La3CoGaS7 (P63): calculated and measured properties

Lattice constant a
- expt.: 10.169 Å (173 K, diffraction)
- calculated, hybrid DFT (HSE06): 10.13 Å

Lattice constant c
- expt.: 6.008 Å (173 K, X-ray diffraction)
- calculated, hybrid DFT (HSE06): 6.162 Å

Volume
- expt.: 22.42 Å³/atom (173 K, diffraction)
- calculated, DFT (r2SCAN): 22.79 Å³/atom